DFT results

beta-Cu2HgI4 in I-42m was studied in TM, where its calculated lowest direct bandgap equals 0.769 eV. When Cu2HgI4 (I-42m) is measured, the band gap is 1.96 eV (film, optical measurement).
ZnPb3Se2Te2 in R-3m (keeping the Pb3CdSe2Te2 lattice) was studied in HSE03, where its calculated lowest direct bandgap equals 0.779 eV.
AlBN2 in R3m (+1.5% [0001] uniaxial strain) was studied in TASK, where its calculated lowest direct bandgap equals 5.011 eV.
Cd4SSe2Te in Pmm2 was studied in HSE06, where its calculated lowest direct bandgap equals 1.385 eV.
Within HSE06, Al2BP3 in I-4m2 ([110], [001] shear strain component = +4.5%) is found to have a calculated lowest direct bandgap of 1.834 eV.
Within GW (G0W0 from r2SCAN), CaPb3Te4 in Cmmm is found to have a calculated lowest direct bandgap of 1.359 eV.
CuNaC2 in P4/mmm (+1% [100] uniaxial strain) was studied in mBEEF, where its calculated lowest direct bandgap equals 1.521 eV.
AlBP2 in Pmn21 (+0.8% [001] uniaxial strain) was studied in M11, where its calculated lowest direct bandgap equals 5.617 eV.
Within SOGGA11, In3Al4P7 in R3m (on the lattice of In3Al4As7) is found to have a calculated lowest direct bandgap of 0.854 eV.
Within HSE12s, indium phosphate (InPO4) in I41/amd is found to have a calculated lowest direct bandgap of 5.532 eV.
Within PBEsol, bismuth selenide (Bi2Se3) in R-3c (keeping the Bi2S3 lattice) is found to have a calculated lowest direct bandgap of 0.849 eV. In the lab, unstrained Bi2Se3 (tetradymite, R-3m) shows a band gap of 0.27 eV (298 K).
Within r²SCAN, IrCsSe2 in P63/mmc is found to have a calculated lowest direct bandgap of 1.408 eV.
Within r²SCAN, RhVGe in F-43m is found to have a calculated lowest direct bandgap of 1.209 eV.
Within HISS+SOC, Ga5PAs4 in Imm2 (on the lattice of In5PAs4) (remark: doubtful: the gap is so narrow that the bands may be crossed or inverted) is found to have a calculated lowest direct bandgap of 0.107 eV. Measurements on unstrained GaP0.2As0.8 (alloy, F-43m) find a band gap of 1.65 eV (300 K, direct, electroreflectance).
ZrSn4S5Se5 in P3m1 was studied in HISS, where its calculated lowest direct bandgap equals 1.845 eV.
Within HSE06, Ca3SeO6 in R-3 is found to have a calculated lowest direct bandgap of 5.119 eV.
Ga2B2P3Sb in R3m was studied in HSE06, where its calculated lowest direct bandgap equals 1.263 eV.
Within SOGGA11-X, Ga3P2As in Pmn21 is found to have a calculated lowest direct bandgap of 3.847 eV.
Within LDA, IrPTe in Pca21 (keeping the IrAsTe lattice) is found to have a calculated lowest direct bandgap of 1.350 eV.
Al3GaInN5 in R3m (under biaxial strain of +1.5% in the (0001) plane) was studied in CAM-B3LYP (remark: doubtful: the k-mesh, or the interpolation on it, may be too coarse), where its calculated lowest direct bandgap equals 6.348 eV.
Within HISS, GaInCu2Te4 in I-4 is found to have a calculated lowest direct bandgap of 1.517 eV. In the lab, GaInCu2Te4 (alloy, I-42d) shows a band gap of 1.27 eV (film, optical absorption).
Within HSE06, HfBa2S4 in I4/mmm is found to have a calculated lowest direct bandgap of 1.547 eV.
B3P2Sb in Imm2 (+1.2% uniaxial strain along [100]) was studied in DD-RSH-CAM, where its calculated lowest direct bandgap equals 1.425 eV.
Within r2SCAN0, GaRb4Br5 in I4 is found to have a calculated lowest direct bandgap of 5.451 eV.
Within HSE06, PtK2S2 in Immm is found to have a calculated lowest direct bandgap of 3.075 eV.
GaSc5N6 in Pmmm was studied in TASK, where its calculated lowest direct bandgap equals 1.168 eV.
RuTaAs in F-43m (under biaxial strain of +1.5% in the (111) plane) was studied in GW (G0W0 from r2SCAN), where its calculated lowest direct bandgap equals 1.205 eV.
Within vdW-DF3-opt1, CdRb2F4 in I4/mmm (under biaxial strain of +0.8% in the (001) plane) is found to have a calculated lowest direct bandgap of 4.729 eV.
Within non-SCC DFTB+LJ (tight binding), boron nitride (BN) in Fmm2 (under biaxial strain of -1% in the (010) plane) is found to have a calculated lowest direct bandgap of 3.877 eV. Experiment gives BN (hexagonal (layered), P63/mmc) a smallest direct gap of 6.42 eV (film, 300 K, photocurrent excitation spectroscopy).
Within HSE06, Ag2CaS2 in P-3m1 is found to have a calculated lowest direct bandgap of 1.892 eV.
Within HSE12s, niobium pentoxide (Nb2O5) in C2/m is found to have a calculated lowest direct bandgap of 4.386 eV. In the lab, Nb2O5 (orthorhombic, Pbam) shows a band gap of 3.5 eV.
CdIn2S4 in I-42m was studied in HSE06, where its calculated lowest direct bandgap equals 2.404 eV. When CdIn2S4 (Fd-3m) is measured, the smallest direct gap is 2.47 eV (300 K, photovoltaic effect).